Calculated properties

[GW (G0W0@r2SCAN)] AgTaO(SeO3)2 (Cmcm): computed Eg (direct) = 4.61 eV, VBM quasiparticle weight Z = 0.76, quasiparticle residue at the bottom of the conduction band = 0.80, computed Eg (with SOC) = 4.51 eV, computed spin-orbit-corrected direct band-gap energy = 4.53 eV; vs observed: band gap = 3.55 eV (powder, 295 K, diffuse reflectance)